[r2SCAN meta-GGA] Ag3VO4 [P212121]: volume = 14.7 Å³ per atom; vs experimental value: Ag3VO4 (C2/c): volume 14.55 Å³/atom (153 K, diffraction)
[r²SCAN+rVV10] Mn2Rh2S5 [R3m]: volume = 17.4 Å³ per atom
[r²SCAN+rVV10] Bi2PdHfO6 [Ima2]: volume = 14.8 Å³ per atom
[r2SCAN meta-GGA] TaMnBaN3 [Pna21, #33]: volume = 16.2 Å³ per atom
[r2SCAN meta-GGA] Ga9Ni8Mg17O17 [P4/mmm, #123]: volume = 10.3 Å³ per atom
[HSE06 hybrid DFT] PdAg3YO4 [Cmce, #64]: volume = 14.7 Å³ per atom
[r2SCAN meta-GGA] Au2Sr3O4 [P-1, #2]: volume = 19.8 Å³ per atom
[r2SCAN meta-GGA] ZnTc4W2Hf3 [R3m, #160]: volume = 16.9 Å³ per atom
[r²SCAN+rVV10] beta-MnSe: volume = 24.5 Å³ per atom; vs experimental value: volume 24.64 Å³/atom (diffraction)
[r2SCAN meta-GGA] ZnRhTa2 [P4mm, #99], no spin: volume = 15.9 Å³ per atom
[r2SCAN meta-GGA] SrNi2C2 [Pm]: volume = 13.3 Å³ per atom
[r²SCAN+rVV10] GeSeS3 [R-3m, #166]: volume = 24.5 Å³ per atom